First-principles data

Within r²SCAN, BiCl3FRb (space group Cm, no. 8) is found to have a theoretical band gap of 3.86 eV.
Within HSE, CsHO (space group Cmc2_1, no. 36) is found to have a lowest optical phonon at the zone centre (negative if imaginary) of 42.72 cm⁻¹.
Within GGA-PBEsol, Se7Si2Y2 (space group C2/m, no. 12) is found to have a bulk modulus of 40 GPa.
NaHClBr (space group Cm) was studied in PET-OMAD-S (machine-learned potential), where its bulk modulus equals 13 GPa.
Within r²SCAN, CaOSZn (space group P3m1, no. 156) is found to have a highest zone-centre vibration of the computed cell of 540.1 cm⁻¹.
Within HSE, barium palladium antimonide (BaPdSb) (space group P-6m2, no. 187) is found to have a formation energy of -1.09 eV/atom.
Within GGA-PBEsol, AlIn2P2Sb (space group P3m1, no. 156) is found to have a volume of 26.5 Å³/atom.
Within BEEF-vdW, zirconium tin sulfide (ZrSn2S6) (space group C2/m, no. 12) is found to have a volume of 25.5 Å³/atom.
KInTe2 (space group I-4m2) was studied in SCAN (remark: doubtful: it includes the strain energy of another functional's geometry), where its formation energy equals -0.77 eV/atom.
RhCu2Ga intermetallic (space group P4/mmm, no. 123) (+3% uniaxial strain along [110]) was studied in SevenNet-0 (machine-learned potential), where its energy relative to the unstrained cell equals 4.354 meV/atom and its uniaxial stress, positive in tension equals 3.362 GPa.
Within GGA-PBEsol, ordered In0.5Ga0.5S (space group P2_1/m, no. 11) is found to have a hole mass (harmonic mean over directions) of 0.565 m_e, a shear modulus (Hill average) of 7.11 GPa, a Young's modulus (Hill average) of 18.72 GPa, a Poisson's ratio (Hill average) of 0.316 and a longitudinal speed of sound in a polycrystal of 2.617 km/s.
Within MACE-MPA-0 (machine-learned potential), Ge2LaPtSi (space group I4mm, no. 107) is found to have an elastic constant C44 of 53.26 GPa, a Poisson's ratio (Hill average) of 0.311, a longitudinal speed of sound in a polycrystal of 4.375 km/s, a transverse speed of sound in a polycrystal of 2.293 km/s and an elastic Debye temperature of 281.9 K.
TiV2Ir (space group P42/mmc) was studied in GGA-PBEsol, where its density of states within about 0.2 eV of the Fermi level equals 0.815 states/eV per atom, its shear modulus (Hill average) equals 104.0 GPa, its Young's modulus (Hill average) equals 271.5 GPa, its elastic constant C11 equals 418.6 GPa, its elastic constant C12 equals 153.6 GPa and its elastic constant C13 equals 142.7 GPa.
Within HSE, Mg2Pd3Zn (space group P4/mmm) is found to have a volume of 15.2 Å³/atom.
Within r²SCAN, LaNiIn3 intermetallic (space group I-4m2, no. 119) is found to have a theoretical band gap of 0.00 eV.
Within GGA-PBEsol, Mg2Y2LuIn intermetallic (space group P-3m1, no. 164) (+1.5% biaxial strain in the (0001) plane, other dimensions held) (remark: without LO-TO splitting) is found to have a highest zone-center phonon of 238 cm-1.
Within PET-OMAD-S+D3(BJ) (machine-learned potential), Ag2HgSSe3Sn (space group Cm, no. 8) is found to have a formation energy of -0.16 eV/atom.
Within evGW0@r2SCAN, ordered In0.2Al0.8As0.8Sb0.2 (space group Imm2, no. 44) is found to have a theoretical band gap of 1.76 eV.
Within HSE, Ga4AlInN2As4 (space group P1) is found to have a theoretical band gap of 0.00 eV.
Within GGA-PBEsol, RhIrCu4 intermetallic (space group P4/mmm, no. 123) is found to have a bulk modulus of 212 GPa.
YIr intermetallic (space group P6_3/mmc, no. 194) was studied in r2SCAN+D3(BJ), where its volume equals 22.5 Å³/atom. When YIr (Pm-3m) is measured, the volume is 19.65 Å³/atom (diffraction).
Within optB88-vdW, B4Ca2Co4NO (space group Cmmm, no. 65) is found to have a density of states within about 0.4 eV of the Fermi level of 0.540 states/eV per atom.
Within GGA-PBEsol, ordered Zr0.5Hf0.5GeSb (space group P4mm, no. 99) (remark: doubtful) is found to have a Drude plasma energy (along c) of 2.454 eV and a resistivity times mean free path, ρλ (along c) of 57.10 10⁻¹⁶ Ω m².
Within HISS, ordered Mn3In0.5Ga0.5C (space group Fm-3m, no. 225) (+1% uniaxial strain along [001]) is found to have a density of states within about 0.2 eV of the Fermi level of 0.120 states/eV per atom, a spin polarisation near the Fermi level of 77.66 %, a largest spin moment on one atom of 4.020 μB, an energy relative to the unstrained cell of 0.895 meV/atom and a uniaxial stress, positive in tension of 1.864 GPa.